Simulation summary

Q: What does DFT (r2SCAN) give for Mn₂SiN₄ (space group Fd3̄m)?
A: The magnetization M is 0.00 μB/atom.

Task: estimate the DFT (r2SCAN) result for Sm3Te4 (space group I-43d).
Answer: ρ_calc 7.53 g/cm³ and N(EF) 0.692 per eV per atom

Q: What does r²SCAN+D4 give for dry ice (CO₂)?
A: The lattice energy UL is 29.8 kJ/mol.

Measurements on GaSe (phase not stated) find a formation enthalpy of -161.2 kJ/mol.
Q: What does HSE06+D3 give for GaSe (space group C2/m)?
A: The ΔEf is -0.59 eV atom⁻¹.

Task: estimate the DFT (r2SCAN) result for AlF₂ (space group Amm2) (spin-paired calculation).
Answer: ρ_calc 2.55 g/cm³ and cohesive energy per atom 4.86 eV atom⁻¹

Measurements on CaS2O3·6H2O (P-1) find a density of 1.872 g/cm³ (triclinic, 298 K).
Task: estimate the r²SCAN+rVV10 result for CaS2O3·6H2O (space group P-1).
Answer: ρ_calc 1.98 g/cm³, energy relative to competing phases 12 meV per atom and cohesive energy per atom 3.88 eV atom⁻¹

Task: estimate the a study of an altermagnet's splitting in HSE06 (with r²SCAN+rVV10's k-mesh correction) result for CaMn₃Te₄ (space group Fdd2) (remark: from a coarse k-mesh).
Answer: average altermagnetic spin splitting (HSE06) 0.108 eV

Task: estimate the DFT-PBE result for SrMnSb2 (space group Pnma).
Answer: magnetization M 0.00 μB/atom

Q: What does DFT (r2SCAN) give for K₂Ti₄O₉ (space group C2/m)?
A: The ΔEf is -3.12 eV atom⁻¹.

Task: estimate the DFT (r2SCAN) result for CePt₄Al₄ (space group I4/mmm).
Answer: ΔEf -1.11 eV atom⁻¹

Q: What does r²SCAN+rVV10 give for NiFeOF₃ (space group C2/m)?
A: The largest site-resolved magnetic moment is 3.81 μ_B, the net magnetization is 0.53 T and the energy by which FM order is favored over the best competing order is -105.2 meV per magnetic atom.

Task: estimate the r²SCAN+rVV10 result for LiVO₃ (space group C2/c).
Answer: magnetization M 0.00 μB/atom

Q: What does r²SCAN+rVV10 give for TiCCl₄F₄ (space group P1̄) (species: Cl2)?
A: The Cl₂ release energy is 0.72 eV per molecule and the first-stage gravimetric Cl₂ release capacity is 12.8 %.

Measurements on Sr2GeN2 (P42/mbc) find a volume of 18.74 Å³/atom (diffraction).
Q: What does r²SCAN+rVV10 give for β-Sr₂GeN₂?
A: The V/N is 18.5 Å³/atom.

Task: estimate the the free ion's multiplets result for NaEuTiO₄ (space group Cmcm).
Answer: effective paramagnetic moment μ_eff of the isolated f-electron ion at 300 K 3.1 μ_B

Q: What does DFT-PBE give for GdAu₆Si₂ (space group P4/mmm)?
A: The ΔEf is -0.36 eV atom⁻¹.

Q: What does hybrid DFT (HSE06) give for KNbSe₃ (space group Pna2₁)?
A: The calculated smallest valence-to-conduction band separation at the same k-point is 0.10 eV.

Task: estimate the hybrid DFT (HSE06) result for Cd₂AuInSe₄ (space group I4̄).
Answer: calculated smallest valence-to-conduction band separation at the same k-point 0.59 eV

Task: estimate the DFT-PBE result for LaPdAuSnGe (space group P4/nmm).
Answer: magnetization M 0.00 μB/atom

Q: What does DFT (r2SCAN) give for MoCr₂Si₆ (space group I4/mmm)?
A: The modulus of rigidity is 191 GPa and the elastic modulus is 441 GPa.

Task: estimate the DFT-PBE result for BaMgTiO₄ (space group Cc).
Answer: V/N 17.0 Å³/atom

Task: estimate the DFT (r2SCAN) result for RbNi₂S₂ (space group I4/mmm).
Answer: calculated energy gap 0.00 eV

Task: estimate the DFT (r2SCAN) result for Sc₄NiAs (space group P2₁/m).
Answer: ΔEf -0.70 eV atom⁻¹

Q: What does r²SCAN+rVV10 give for Cs₈Se₃ (space group Pm3̄m)?
A: The ΔEf is -1.03 eV atom⁻¹.